rhombohedral AsMo<sub>3</sub>P<sub>2</sub> (R32), R32 order with 58% unlike pairs; PET-MAD-S 1.6 (machine-learned potential); volume: 15.0 Å³ per atom
triclinic copper(II) metavanadate (P-1), +1% uniaxial strain along [001]; HISS; largest spin moment on one atom: 0.801 μB [expt.: unstrained CuV2O6 (triclinic, P-1): ordered moment = 0.7 μB (for Cu, 0 K, powder neutron diffraction with NMR extrapolation)]
triclinic C<sub>32</sub>H<sub>30</sub>O<sub>8</sub>S<sub>2</sub> (P-1), at 2 GPa; rVV10; lowest optical phonon at the zone centre (negative if imaginary): 45.12 cm⁻¹
antipolar orthorhombic zirconium(IV) oxide, +1.5% shear strain between [010] and [001]; PBEsol; mean electron effective mass: 1.35 electron masses